DFT results

PET-OMat-S (machine-learned potential) gives MgO2 (magnesium dioxide) (space group Fm-3m, cubic) a volume of 10.6 Å³ per atom.

When ZnP2O6 (C2/c) is measured, the volume is 11.31 Å³/atom (diffraction). DFT (PBEsol) gives ZnP2O6 (space group C2/c) a volume of 11.4 Å³ per atom.

In the lab, Pt3Mn (Pm-3m) shows a volume of 14.80 Å³/atom (diffraction). r2SCAN meta-GGA gives L12 Pt3Mn a volume of 15.0 Å³ per atom.

In experiments on Ni2MnSb (Fm-3m), the volume is 13.50 Å³/atom (diffraction). r2SCAN meta-GGA predicts that L21 Ni2MnSb has a volume of 13.7 Å³ per atom.

CHGNet 0.3.0 (machine-learned potential) gives TiLaRbO4 (space group I4mm, tetragonal) (-1.6% equibiaxial strain in (100)) a volume of 16.7 Å³ per atom.

MACE-MPA-0 (machine-learned potential) predicts that ZrHf3O8 (space group P-4m2, tetragonal) has a volume of 11.4 Å³ per atom.

DFT-LDA predicts that ScMn2CrN (space group P4/mmm, tetragonal) has a volume of 11.0 Å³ per atom.

DFT (PBEsol) predicts that Fe2Si3 (space group P-4c2) has a volume of 11.7 Å³ per atom.